* CoTi<sub>2</sub> (space group Fm-3m): PBE density of states within about 0.2 eV of the Fermi level 1.004 states/eV per atom
* alpha-manganese telluride (space group P6<sub>3</sub>/mmc), -1% (0001) biaxial strain: PBE+rVV10L (remark: doubtful) density of states within about 0.2 eV of the Fermi level 0.177 states/eV per atom
* PdFe (space group Pm-3m): PBE (remark: not the ground state) density of states within about 0.2 eV of the Fermi level 1.459 states/eV per atom, spin polarisation near the Fermi level -84.04 %, largest spin moment on one atom 3.154 μB [expt.: PdFe (CuAu type, P4/mmm): ordered moment 2.9 μB (for Fe, ordered state)]
* ordered Sn<sub>2.5</sub>Ge<sub>0.5</sub>C<sub>2</sub> (space group R3m): LDA density of states within about 0.2 eV of the Fermi level 0.141 states/eV per atom
* ZrMoC<sub>2</sub> (space group P4/mmm), +0.75% axial strain in the [001] direction: PBEsol density of states within about 0.2 eV of the Fermi level 0.420 states/eV per atom, mean Fermi velocity 6.311 10⁵ m/s, energy relative to the unstrained cell 1.162 meV/atom, uniaxial stress, positive in tension 4.326 GPa
* NbTiN2 (space group P4/mmm), -2% biaxial strain in the (100) plane: PBEsol density of states within about 0.2 eV of the Fermi level 0.429 states/eV per atom, mean Fermi velocity 8.134 10⁵ m/s, energy relative to the unstrained cell 16.41 meV/atom, mean in-plane stress, positive in tension -12.54 GPa
* SnSeTe, isolated sheet: PBEsol density of states within about 0.2 eV of the Fermi level 0.622 states/eV per atom
* CoMg<sub>2</sub> (space group P-3m1): r²SCAN density of states within about 0.2 eV of the Fermi level 0.366 states/eV per atom, mean Fermi velocity 5.901 10⁵ m/s, spin polarisation near the Fermi level -14.65 %, largest spin moment on one atom 1.606 μB
* ZrReS<sub>4</sub> (space group P-6m2): vdW-DF density of states within about 0.2 eV of the Fermi level 0.515 states/eV per atom, largest spin moment on one atom 0.000 μB
* ordered Hf<sub>0.5</sub>Ti<sub>0.5</sub>N (space group P-6m2): PBEsol density of states within about 0.2 eV of the Fermi level 0.273 states/eV per atom, mean Fermi velocity 4.230 10⁵ m/s
* rocksalt nickel oxide: LDA (remark: doubtful) density of states within about 0.2 eV of the Fermi level 0.891 states/eV per atom, mean Fermi velocity 4.272 10⁵ m/s, shear modulus (Hill average) 54.70 GPa, Young's modulus (Hill average) 153.5 GPa, elastic constant C11 384.9 GPa, elastic constant C12 205.2 GPa [expt.: shear modulus 84 GPa (298 K, fully dense), Young's modulus 231.9 GPa (single crystal, 298 K), C11 344.6 GPa (bunsenite, single crystal, 298 K), C12 125 GPa]
* MoRu (space group P-6m2), -1.2% (0001) biaxial strain: PBEsol density of states within about 0.2 eV of the Fermi level 0.834 states/eV per atom, mean Fermi velocity 5.448 10⁵ m/s, energy relative to the unstrained cell 8.197 meV/atom, mean in-plane stress, positive in tension -8.143 GPa
* BaSrZrNbO6 (space group F-43m), -0.8% biaxial strain in the (110) plane: RPBE density of states within about 0.2 eV of the Fermi level 0.203 states/eV per atom
* PdNiSi<sub>2</sub> (space group P2<sub>1</sub>/m): r2SCAN+rVV10 (remark: doubtful: the k-mesh, or the interpolation on it, may be too coarse) density of states within about 0.2 eV of the Fermi level 0.305 states/eV per atom
* cubic perovskite SrNbO<sub>3</sub> (space group Pm-3m): LAK (remark: doubtful) density of states within about 0.2 eV of the Fermi level 0.268 states/eV per atom
* ZrTaSiGe (space group Pmm2), -0.5% biaxial strain in the (010) plane: PBEsol density of states within about 0.2 eV of the Fermi level 0.431 states/eV per atom, energy relative to the unstrained cell 0.563 meV/atom, mean in-plane stress, positive in tension -0.919 GPa
* CrFeB<sub>8</sub> (space group P2/m), -2.4% (001) biaxial strain: LAK (remark: doubtful: the average over energy may be far from the value at the Fermi level itself, and can even change the other way) density of states within about 0.2 eV of the Fermi level 0.111 states/eV per atom
* dhcp palladium: PBEsol density of states within about 0.2 eV of the Fermi level 2.166 states/eV per atom, mean Fermi velocity 2.376 10⁵ m/s, shear modulus (Hill average) 45.65 GPa, Young's modulus (Hill average) 127.4 GPa, elastic constant C11 267.5 GPa, elastic constant C12 191.3 GPa [expt.: Pd (fcc, Fm-3m): shear modulus 50 GPa (293 K), Young's modulus 124 GPa]
* CaNi2Ge2 (space group I4/mmm): PBEsol density of states within about 0.2 eV of the Fermi level 0.613 states/eV per atom, Drude plasma energy (mean over directions) 5.312 eV, Drude plasma energy (in the basal plane) 5.305 eV, Drude plasma energy (along c) 5.327 eV, resistivity times mean free path, ρλ (mean over directions) 9.553 10⁻¹⁶ Ω m², resistivity times mean free path, ρλ (in the basal plane) 8.935 10⁻¹⁶ Ω m²
* WSiC<sub>2</sub> (space group Pmn2<sub>1</sub>): WC density of states within about 0.2 eV of the Fermi level 0.472 states/eV per atom
* Co<sub>4</sub>NiGe (space group P-6m2), P = 5 GPa: r²SCAN density of states within about 0.2 eV of the Fermi level 0.942 states/eV per atom, spin polarisation near the Fermi level -63.36 %, largest spin moment on one atom 1.883 μB
* ordered Cd<sub>0.5</sub>Mg<sub>0.5</sub> (space group P-6m2): r²SCAN density of states within about 0.2 eV of the Fermi level 0.287 states/eV per atom
* VSSe, isolated sheet, under an in-plane biaxial strain of -0.5%: PBEsol density of states within about 0.2 eV of the Fermi level 0.683 states/eV per atom, spin polarisation near the Fermi level -11.12 %, largest spin moment on one atom 0.272 μB, energy relative to the unstrained cell 0.538 meV/atom, mean in-plane stress, positive in tension -0.508 N/m
* NbRh<sub>2</sub> (space group P6<sub>4</sub>22), P = 4.5 GPa: LDA density of states within about 0.2 eV of the Fermi level 0.906 states/eV per atom
* C15 ScIr2 (space group Fd-3m): PW91 density of states within about 0.2 eV of the Fermi level 0.658 states/eV per atom
* HgZn<sub>2</sub>PBi (space group P4mm): LDA (remark: doubtful) density of states within about 0.2 eV of the Fermi level 0.302 states/eV per atom
* HfZr<sub>2</sub>TaSi<sub>4</sub> (space group Pmmm), P = 3 GPa: PBEsol density of states within about 0.2 eV of the Fermi level 0.489 states/eV per atom
* BiFeO2S (space group P4mm): PBE (remark: not the ground state; doubtful) density of states within about 0.2 eV of the Fermi level 0.249 states/eV per atom, spin polarisation near the Fermi level -33.00 %
* ZrTaTi<sub>2</sub>Si<sub>4</sub> (space group Pmmm): r²SCAN density of states within about 0.2 eV of the Fermi level 0.503 states/eV per atom
* WZrS<sub>4</sub> (space group P-6m2), with the lattice vectors of WMoS<sub>4</sub>: PBEsol (remark: doubtful) density of states within about 0.2 eV of the Fermi level 0.209 states/eV per atom
* ZrTiN2 (space group P-6m2), +1.5% biaxial strain in the (0001) plane, other dimensions held: r²SCAN density of states within about 0.2 eV of the Fermi level 0.277 states/eV per atom, mean Fermi velocity 4.046 10⁵ m/s, energy relative to the unstrained cell 9.379 meV/atom, mean in-plane stress, positive in tension 9.473 GPa
* CoH (space group Fm-3m): PBEsol density of states within about 0.2 eV of the Fermi level 0.616 states/eV per atom, mean Fermi velocity 3.583 10⁵ m/s, spin polarisation near the Fermi level -55.06 %, largest spin moment on one atom 1.113 μB [expt.: ordered moment 1.3 μB (powder, for Co)]